HfBeSi in P6₃/mmc
functional: r²SCAN
average volume per atom: 14.0 Å^3/atom

perovskite YTiO3 in Pnma
functional: GGA-PBE
average volume per atom: 11.7 Å^3/atom
expt.: volume 11.47 Å³/atom (127 K, diffraction)

Zr₂SnSe₆ in P3̄1m
functional: optB88-vdW
average volume per atom: 26.4 Å^3/atom

CsPbCl₃ in P1̄
functional: r2SCAN+rVV10
average volume per atom: 33.9 Å^3/atom
expt.: CsPbCl3 (Pm-3m): volume 35.22 Å³/atom (diffraction)

Sn₅Ge₂As₂Te₁₀ in R3̄m
functional: r2SCAN+rVV10
average volume per atom: 29.4 Å^3/atom

NbNiAl in F4̄3m
functional: GGA-PBE
average volume per atom: 16.1 Å^3/atom

1T-ZrTe₂
functional: r2SCAN+rVV10
average volume per atom: 30.9 Å^3/atom

SrY₂O₄ in Cmcm
functional: r2SCAN+U
average volume per atom: 14.9 Å^3/atom
expt.: SrY2O4 (Pnma): volume 14.58 Å³/atom (diffraction)

LuNi₂B₂ in I4/mmm
functional: r²SCAN
average volume per atom: 10.7 Å^3/atom

KNbF₆ in Fm3̄m
functional: GGA-PBE
average volume per atom: 24.6 Å^3/atom
expt.: KNbF6 (P-4c2): volume 16.85 Å³/atom (diffraction)

LiOs2 in P-3m1
functional: r²SCAN
average volume per atom: 14.3 Å^3/atom

Lu₄O₅Se in P3̄m1
functional: r2SCAN+rVV10
average volume per atom: 14.2 Å^3/atom

Hg2ZnSe2Cl2 in I212121
functional: GGA-PBE
average volume per atom: 29.1 Å^3/atom

Li₃NbO₄ in Imma
functional: r²SCAN
average volume per atom: 11.8 Å^3/atom
expt.: Li3NbO4 (C2/m): volume 9.39 Å³/atom (20 K, diffraction)

Li₂MnBi₂ in Ibam
functional: r²SCAN
average volume per atom: 24.7 Å^3/atom

Ba₇Ga₂Bi₆ in R3
functional: r²SCAN
average volume per atom: 39.6 Å^3/atom